DFT results

Tl2HfO3 (space group Pnma) by DFT-r2SCAN => volume 21.9 A^3/atom
Ag2Al2TeS3 (001) surface (space group C2, #5) by r²SCAN+rVV10 (remark: from the mean of two faces 0.4 eV apart) => electron affinity (semilocal DFT) 3.98 eV, semilocal ionization energy 6.03 eV
RbKLa2S4 (space group Pnma, #62) by r²SCAN+rVV10 => shear modulus 24 GPa, tensile modulus 60 GPa
Sr4Mg2Sb2S3 (space group P-3m1, #164) by r²SCAN+rVV10 => shear modulus 32 GPa, tensile modulus 78 GPa
CsC9 (space group P6/mmm, #191) by DFT-r2SCAN => calculated density 2.91 g/cm3, formation energy with respect to competing phases 3 meV/atom, cohesive energy (E_coh) 6.99 eV atom⁻¹, Fermi-level density of states 0.20 per eV per atom
Pr2SnS5 (space group Pbam) by DFT-r2SCAN => heat of formation -1.69 eV atom⁻¹
Ca4Al2As2Se3 (space group R-3m, #166) by DFT-r2SCAN => calculated density 3.67 g/cm3, formation energy with respect to competing phases 29 meV/atom, cohesive energy (E_coh) 4.25 eV atom⁻¹
GaNb3O6 (space group P6_3/mcm, #193) by DFT-r2SCAN => calculated density 6.50 g/cm3, formation energy with respect to competing phases 107 meV/atom, cohesive energy (E_coh) 6.33 eV atom⁻¹
WSi2 (tungsten disilicide) (space group C2/c, #15) by DFT-r2SCAN => computed bandgap energy 0.00 eV [expt.: WSi2 (hexagonal, P6222): band gap 0.4 eV (film, thermal gap from intrinsic region above 800 K, metastable phase, sheet resistivity vs temperature)]
Fe2NiSi3 (131) surface (space group Cmmm, #65) by DFT-r2SCAN => workfunction 4.76 eV
L12 ScPt3, treated as non-magnetic by DFT-r2SCAN => heat of formation -1.12 eV atom⁻¹ [expt.: ScPt3 (Pm-3m): formation enthalpy -380 kJ/mol]
Si3As (space group P-3m1), neutral As vacancy by r²SCAN+rVV10 with the RPA's correction => RPA-corrected arsenic vacancy formation energy 3.36 eV